Simulation summary

1. perovskite KNiF3 (Pm-3m, #221), strontium-for-potassium substitution, 1 in 6: PBEsol lattice constant a 4.001 Å, mean distance from the doped site to its 12 nearest neighbours 2.727 Å, change in volume per atom 1.904 %
2. MgHg2 (C2/m, #12): PBEsol lattice constant a 11.37 Å, lattice constant b 3.301 Å, lattice constant c 7.049 Å, density 11.18 g/cm³, mean distance to the nearest neighbour 2.954 Å, β of the conventional cell 107.2 °
3. quartz-type GeO2: PBE lattice constant a 5.089 Å, lattice constant c 5.766 Å, density 4.030 g/cm³, mean distance to the nearest neighbour 1.766 Å, shortest distance between two atoms 1.766 Å [measured: a = 4.99, c = 5.65 Å (α, quartz type (C8)), density 4.228 g/cm³ (α-quartz type, 298 K)]
4. Mg3H4O5 (P-3m1, #164): rev-vdW-DF2 lattice constant a 3.099 Å, lattice constant c 12.03 Å
5. NbReSi (P-62m, #189), germanium-for-silicon substitution (6-fold site), 11.1% Ge: r2SCAN lattice constant a 6.750 Å, lattice constant c 3.435 Å, mean distance from the doped site to its 6 nearest neighbours 2.572 Å, change in volume per atom 1.352 %
6. Ba2CuH6 (Cmce): PBEsol lattice constant a 14.61 Å, lattice constant b 5.685 Å, lattice constant c 5.687 Å
7. Ga2Al2As3Bi (Pm), S substituting for As (site 2 of 3), 1 in 12: PBE lattice constant a 7.252 Å, lattice constant b 4.199 Å, lattice constant c 7.254 Å, mean distance from the doped site to its 4 nearest neighbours 2.571 Å, change in volume per atom 0.451 %
8. Ti4C3N (Pm-3m, #221), bismuth-for-titanium substitution (next to 4 C and 2 N), 1 in 16: PBEsol lattice constant a 4.330 Å, mean distance from the doped site to its 6 nearest neighbours 2.291 Å, change in volume per atom 4.262 %
9. MgZn2O3 (P3m1, #156), copper-for-zinc substitution (site 3 of 4), 8.33% Cu: PBE lattice constant a 3.290 Å, lattice constant c 15.71 Å, mean distance from the doped site to its 4 nearest neighbours 2.015 Å, change in volume per atom -0.015 %
10. Pb2ZnO3 (P4mm), Tl substituting for Pb (site 1 of 4), 12.5% Tl: rev-vdW-DF2 lattice constant a 4.009 Å, lattice constant c 12.97 Å, mean distance from the doped site to its 4 nearest neighbours 2.517 Å, change in volume per atom -3.167 %
11. MoWSSe3 (P3m1, #156): PBE+D3(BJ) lattice constant a 3.243 Å, lattice constant c 12.59 Å
12. Si4Ge3Sn (P1, #1), antimony-for-tin substitution, 1 in 4: r2SCAN lattice constant a 3.981 Å, lattice constant b 6.930 Å, lattice constant c 6.976 Å, mean distance from the doped site to its 4 nearest neighbours 2.611 Å, change in volume per atom 0.153 %
13. rock-salt MgSe: PBE lattice constant a 5.508 Å, density 4.105 g/cm³, mean distance to the nearest neighbour 2.754 Å, mean distance from Mg to its 6 nearest neighbours 2.754 Å [measured: a = 5.452 Å (rock-salt), density 4.2 g/cm³ (rock salt)]
14. Pt3Hg (Pm-3m, #221): r2SCAN lattice constant a 4.038 Å
15. PbFI, 2D form, under +1.5% of biaxial strain in its plane: PBE lattice constant a 4.279 Å, height between the outermost atoms 6.122 Å
16. Pd (Fm-3m, #225), substitutional copper atom, 1 in 27: PBEsol lattice constant a 3.864 Å, mean distance from the doped site to its 12 nearest neighbours 2.707 Å, change in volume per atom -0.680 %
17. Ta3AlC2 MAX phase, oxygen-for-carbon substitution, 1 in 16: PBE lattice constant a 3.104 Å, lattice constant c 19.25 Å, mean distance from the doped site to its 6 nearest neighbours 2.287 Å, change in volume per atom 0.130 %
18. w-BN (P63mc, #186): PBE lattice constant a 2.553 Å, lattice constant c 4.222 Å [measured: a = 2.55 Å (wurtzite, 300 K)]
19. Al2TeSe, 2D form: PBEsol lattice constant a 3.893 Å, lattice constant b 6.740 Å, mean distance to the nearest neighbour 2.550 Å, height between the outermost atoms 5.032 Å, mean distance from Al to its 4 nearest neighbours 2.566 Å
20. KTiSn2O6 (Amm2, #38): PBEsol lattice constant a 7.286 Å, lattice constant b 5.834 Å, lattice constant c 9.106 Å, density 3.607 g/cm³, mean distance to the nearest neighbour 2.004 Å, mean distance from Sn to its 4 nearest neighbours 2.016 Å
21. hexagonal BaCoO3, strontium-for-barium substitution, 25% Sr: r2SCAN lattice constant a 5.599 Å, lattice constant c 4.697 Å, mean distance from the doped site to its 12 nearest neighbours 2.864 Å, change in volume per atom -2.197 %
22. CsLiH4SO5 (Cm): PBE lattice constant a 12.14 Å, lattice constant b 5.749 Å, lattice constant c 4.792 Å [measured: a = 11.927, b = 5.67, c = 4.828 Å (diffraction structure determination, on the paper's own axes)]
23. wurtzite CdTe: LDA lattice constant a 4.534 Å, lattice constant c 7.444 Å, density 6.014 g/cm³, mean distance to the nearest neighbour 2.781 Å, shortest distance between two atoms 2.781 Å [measured: a = 4.57, c = 7.47 Å, density 5.9 g/cm³ (wurtzite, 300 K)]
24. monoclinic AlNbO4 (C2/m, #12): PBE lattice constant a 12.25 Å, lattice constant b 3.790 Å, lattice constant c 6.535 Å, density 4.228 g/cm³, mean distance to the nearest neighbour 1.874 Å, β of the conventional cell 107.8 ° [measured: a = 12.156, b = 3.735, c = 6.489 Å (X-ray powder diffraction, on the paper's own axes)]